crystal; space group; system; functional; remark; result; lab value
Cl12Cs4GeSn; R-3m, No. 166; -; PBEsol; -; electron effective mass m* 0.61 mₑ; -
NaSb; P2_1/c, No. 14; -2.4% biaxial strain parallel to (100); PBEsol; -; V/N 28.2 Å3/atom; unstrained NaSb (P21/c): volume = 29.80 Å³/atom (diffraction)
ordered CdSe0.5S0.5; P-4m2, No. 115; +1% axial strain in the [100] direction; PBEsol; -; electron effective mass m* 0.08 mₑ; -
monoclinic MnS4Sb2; -; +1.5% biaxial strain parallel to (001); HSEsol; -; maximum local spin moment 4.471 μ_B; -
TaW; Cmmm; -; PBEsol; -; "average DOS within approximately ±0.2 eV of the Fermi level 0.749 states/eV per atom; ⟨vF⟩ 6.410 10⁵ m/s"; -
CNb; P6_3mc, No. 186; at the lattice parameters of NbN; PW91; -; "average DOS within approximately ±0.2 eV of the Fermi level 0.608 states/eV per atom; ⟨vF⟩ 4.260 10⁵ m/s"; -
K2TaBiO6; Fm-3m; -; r2SCAN+D3(BJ)-ATM; doubtful; direction-averaged hole mass mh (harmonic mean) 1.418 mₑ; -
Cu5EuKPd5; Cmm2, No. 35; -; PBEsol; -; maximum local spin moment 6.444 μ_B; -
Al4CuRh; P4/mmm, No. 123; P = 3 GPa; PBE; -; average DOS within approximately ±0.2 eV of the Fermi level 0.458 states/eV per atom; -
AlO3Y; R32, No. 155; -2% axial strain in the [0001] direction; PBEsol; -; ⟨ε⊥⟩ 0.521 %; -
Ag2Ge2O3; R-3m, No. 166; -; PBEsol; without LO-TO splitting; highest phonon wavenumber at q = 0 (without LO–TO splitting) 642 cm⁻¹; -
PtS; P42/mmc; +3.6% shear strain between [110] and [001]; GFN1-xTB (tight binding); doubtful: it relaxed to a cell whose proportions differ from the given one's by over 8%; minimum optical phonon frequency ω_min at the Γ point (imaginary modes negative) 75.80 cm⁻¹; -
KCu2NbSe4; Ama2; -2.4% biaxial strain in the (001) plane, other dimensions held; r²SCAN; doubtful; electron effective mass m* 1.44 mₑ; -
Al4Rh; I4/m, No. 87; at the lattice parameters of CoAl4; PBE; -; average DOS within approximately ±0.2 eV of the Fermi level 0.313 states/eV per atom; -
BaSrTi2O6; Fm-3m; -3% uniaxial strain along [111]; rigid-ion Morse (force field); -; minimum optical phonon frequency ω_min at the Γ point (imaginary modes negative) 128.9 cm⁻¹; -
Hg2SSe; P3m1; -3.6% biaxial strain in the (0001) plane; PBEsol; -; computed bandgap energy 0.00 eV; -